Simulation summary

Formula & Space group & Functional & Remark & Result & measured \\
\hline
Sm7Hg6Si2 & P2/m & r²SCAN & 4f moments left out; the magnetic order is undecided & largest atomic moment 0.15 μB; magnetisation 0.02 T; size of the spin polarisation at Fermi level 6 % & - \\
Ba₃Cr₂O₈ & R-3m, rhombohedral & r²SCAN & the magnetic order is undecided & largest atomic moment 0.74 μB; magnetisation 0.00 T & - \\
Mn2CrRuO6 & R3 & r2SCAN+U & - & largest atomic moment 4.04 μB; magnetisation 1.11 T; lead of parallel spins over the best other order 13 meV per magnetic atom & - \\
U₄As₃N₄ & Amm2, orthorhombic & r²SCAN & - & largest atomic moment 1.45 μB; magnetisation 0.36 T; size of the spin polarisation at Fermi level 85 %; lead of parallel spins over the best other order 27 meV per magnetic atom & - \\
BaCoSiO₄ & P1, triclinic & r2SCAN+U & - & largest atomic moment 2.48 μB; magnetisation 0.00 T; lead of parallel spins over the best other order -0.9 meV per magnetic atom & - \\
RuReO₆ & R-3, rhombohedral & r²SCAN & - & largest atomic moment 0.99 μB; magnetisation 0.00 T; size of the spin polarisation at Fermi level 0.0 %; lead of parallel spins over the best other order -132 meV per magnetic atom & - \\
stannite Cu₂MnSnSe₄ & - & r²SCAN & - & largest atomic moment 4.26 μB; magnetisation 0.00 T & - \\
CsRbPd₂F₆ & P4/mmm, tetragonal & r2SCAN+rVV10 & - & largest atomic moment 1.21 μB; magnetisation 0.00 T; lead of parallel spins over the best other order -386 meV per magnetic atom & - \\
GdPtCu₂Zn₂ & Imm2, orthorhombic & r2SCAN+rVV10 & - & largest atomic moment 7.05 μB; magnetisation 0.00 T; size of the spin polarisation at Fermi level 0.0 %; lead of parallel spins over the best other order -12 meV per magnetic atom & - \\
spinel MgV2O4 & Fd-3m & r2SCAN+rVV10 & - & largest atomic moment 1.46 μB; magnetisation 0.00 T; lead of parallel spins over the best other order -14 meV per magnetic atom & ordered moment 0.47 μB (for V, the component along c, at a low temperature, by neutron diffraction, on a single crystal) \\
RbMnTi₂O₆ & Immm, orthorhombic & r²SCAN & - & largest atomic moment 3.14 μB; magnetisation 0.00 T; lead of parallel spins over the best other order -75 meV per magnetic atom & - \\
RbAgNi₄Se₄ & P4/mmm, tetragonal & r2SCAN+rVV10 & - & largest atomic moment 0.81 μB; magnetisation 0.00 T; size of the spin polarisation at Fermi level 0.0 %; lead of parallel spins over the best other order -6 meV per magnetic atom & - \\
Lu₂Mn₃Fe & C2/m, monoclinic & GGA-PBE & - & largest atomic moment 2.05 μB; magnetisation 0.39 T; size of the spin polarisation at Fermi level 19 %; lead of parallel spins over the best other order -40 meV per magnetic atom & - \\
Na₂CdIrO₄ & C2/m, monoclinic & r²SCAN & - & largest atomic moment 0.46 μB; magnetisation 0.12 T; lead of parallel spins over the best other order 3 meV per magnetic atom & - \\
GdCoAl3 & Pm-3m & r²SCAN & - & largest atomic moment 7.21 μB; magnetisation 1.02 T; size of the spin polarisation at Fermi level 23 %; lead of parallel spins over the best other order 3 meV per magnetic atom & - \\
RbRuO₃ & Pm-3m, cubic & r²SCAN & - & largest atomic moment 1.21 μB; magnetisation 0.00 T; lead of parallel spins over the best other order -188 meV per magnetic atom & - \\
MnBe₃ & P4/mmm, tetragonal & r²SCAN & - & largest atomic moment 1.70 μB; magnetisation 0.00 T; size of the spin polarisation at Fermi level 0.0 %; lead of parallel spins over the best other order -15 meV per magnetic atom & - \\
AlV₂O₄ & I4₁/amd, tetragonal & r2SCAN+U & - & largest atomic moment 1.83 μB; magnetisation 0.00 T; size of the spin polarisation at Fermi level 0.0 % & - \\
CdFeF₄ & I4/mcm, tetragonal & r2SCAN+U & - & largest atomic moment 3.48 μB; magnetisation 0.00 T; lead of parallel spins over the best other order -3 meV per magnetic atom & - \\
FePt₂Zn & I4/mmm, tetragonal & r²SCAN & - & largest atomic moment 3.44 μB; magnetisation 0.82 T; size of the spin polarisation at Fermi level 7 %; lead of parallel spins over the best other order 101 meV per magnetic atom & - \\
GdAlF₆ & R-3, rhombohedral & r2SCAN+rVV10 & - & largest atomic moment 6.85 μB; magnetisation 0.77 T; lead of parallel spins over the best other order 0.0 meV per magnetic atom & - \\
LiNiPO4 & Cmcm & r2SCAN+U & - & largest atomic moment 1.73 μB; magnetisation 0.00 T; lead of parallel spins over the best other order -7 meV per magnetic atom & LiNiPO4 (olivine, Pnma): ordered moment 2.2 μB (for Ni) \\
CsCrF₃ & Cc, monoclinic & r2SCAN+rVV10 & - & largest atomic moment 3.05 μB; magnetisation 0.00 T; lead of parallel spins over the best other order -19 meV per magnetic atom & - \\
W2Co3Ni3 & P63/mmc & r²SCAN & - & largest atomic moment 0.14 μB; magnetisation 0.00 T; size of the spin polarisation at Fermi level 9 %; lead of parallel spins over the best other order 0.0 meV per magnetic atom & - \\
KMo(CO₃)₂ & R-3, rhombohedral & r²SCAN & - & largest atomic moment 1.73 μB; magnetisation 0.00 T; lead of parallel spins over the best other order -2 meV per magnetic atom & - \\
Fe4O5(OH)3 & P1 & r2SCAN+U & - & largest atomic moment 3.94 μB; magnetisation 0.00 T; lead of parallel spins over the best other order -105 meV per magnetic atom & - \\
SrCaMn₂O₆ & Pmc2₁, orthorhombic & r2SCAN+U & - & largest atomic moment 2.51 μB; magnetisation 0.00 T; lead of parallel spins over the best other order -34 meV per magnetic atom & - \\
GdBeGe & P-6m2, hexagonal & r²SCAN & - & largest atomic moment 7.22 μB; magnetisation 1.59 T; size of the spin polarisation at Fermi level 38 %; lead of parallel spins over the best other order 18 meV per magnetic atom & - \\
Rh₂TiSn & Fm-3m, cubic & r²SCAN & - & largest atomic moment 0.35 μB; magnetisation 0.18 T; size of the spin polarisation at Fermi level 2 %; lead of parallel spins over the best other order 3 meV per magnetic atom & - \\
K₂VBr₂F₄ & I4/mmm, tetragonal & r²SCAN & - & largest atomic moment 0.77 μB; magnetisation 0.06 T; lead of parallel spins over the best other order 0.0 meV per magnetic atom & - \\
Sr2CoTi2O7 & C2/c & r2SCAN+U & - & largest atomic moment 2.49 μB; magnetisation 0.22 T & - \\
CrRhO₃ & R3c, rhombohedral & GGA-PBE & - & largest atomic moment 2.32 μB; magnetisation 0.68 T; lead of parallel spins over the best other order 7 meV per magnetic atom & - \\